Computed values

cubic TiTaRu2 (space group Fm-3m, No. 225), (110) surface plane, thickness t = 8.8 Å / r2SCAN+rVV10 / computed energy band gap 0.0 eV
WC-type NbN (space group P-6m2), (11-20) surface, 8.8 Å film / r2SCAN+rVV10 / computed energy band gap 0.0 eV; vs experiment: bulk NbN (phase not stated): band gap 0 eV (a metal, no gap)
tetragonal K2NaSbS4 (space group I-42m, No. 121) / PBE0@PBE / computed energy band gap 4.0 eV
YSc4N5 (space group C2/m), (100) surface, 9.3 Å film / DFT-PBEsol / computed energy band gap 0.6 eV
M'-YTaO4, (010) surface plane, thickness t = 5.4 Å / HSE06@PBE / computed energy band gap 6.6 eV; vs experiment: YTaO4 (P2/c): optical gap 5.1 eV (at an unstated temperature, from absorption and luminescence, on a powder)
tetragonal ScTaO4 (space group I-4m2, No. 119), (100) surface plane, thickness t = 3.9 Å / DFT (r2SCAN) / computed energy band gap 4.7 eV
monoclinic MgCdCl4 (space group C2/m, No. 12) / hybrid DFT (HSE06) / computed energy band gap 5.4 eV
tetragonal BeO (space group P4_2/mnm, No. 136) / HSEsol / computed energy band gap 9.0 eV; vs experiment: BeO (wurtzite, P63mc): band gap 10.6 eV
rhombohedral Bi2S3 (space group R-3m, No. 166), 2D sheet, layer count 2 / DFT-PBEsol / computed energy band gap 0.7 eV; vs experiment: bulk Bi2S3 (Pnma): band gap 1.3 eV (direct)
rhombohedral MoSeTe (space group R3m, No. 160), 2D sheet, layer count 3 / HSE06@PBE / computed energy band gap 0.6 eV
orthorhombic CaSi4 (space group Fmmm, No. 69) / DFT-PBE / computed energy band gap 0.0 eV
tetragonal SnGe2N4 (space group I-42d, No. 122) / DFT (r2SCAN) / computed energy band gap 1.5 eV
MnGe (space group P213), (001) surface, 9.2 Å film / RPBE / computed energy band gap 0.0 eV; vs experiment: bulk MnGe (P213): band gap 0 eV (a metal, no gap)
beta-NaS (space group P6_3/mmc, No. 194), (11-20) surface plane, thickness t = 11.1 Å / hybrid DFT (HSE06) / computed energy band gap 2.4 eV
orthorhombic CdZnO2 (space group Pmn2_1, No. 31), (010) surface plane, thickness t = 18.3 Å / HSE03 / computed energy band gap 0.6 eV
trigonal GeS2 (space group P3_221, No. 154), (10-10) surface plane, thickness t = 11.5 Å / DFT (r2SCAN) / computed energy band gap 2.3 eV; vs experiment: bulk GeS2 (amorphous): optical gap 3.07 eV
orthorhombic SrI2 (space group Pnma, No. 62), (100) surface plane, thickness t = 12.6 Å / HSE06@PBE / computed energy band gap 4.8 eV
orthorhombic Hf2GaSi (space group Pmn2_1, No. 31), (100) surface plane, thickness t = 7.4 Å / DFT-PBEsol / computed energy band gap 0.0 eV
trigonal InGaNSb (space group P3m1, No. 156), (11-20) surface plane, thickness t = 3.9 Å / DFT-PBEsol / computed energy band gap 1.4 eV
Sr2ZrTiO6 (space group I4/m) / DFT (LDA) / computed energy band gap 2.6 eV
orthorhombic ThGe2 (space group Cmcm, No. 63), (001) surface plane, thickness t = 6.0 Å / DFT (r2SCAN) / computed energy band gap 0.0 eV
orthorhombic HfZrTi2O8 (space group Imm2, No. 44) / DFT (r2SCAN) / computed energy band gap 2.8 eV
cubic In (space group I-43d, No. 220) / DFT-PBEsol / computed energy band gap 0.0 eV; vs experiment: In (I4/mmm): band gap 0 eV (a metal, no gap)
Ba3SrIn4O10 (space group P1) / HSE06@PBE / computed energy band gap 2.1 eV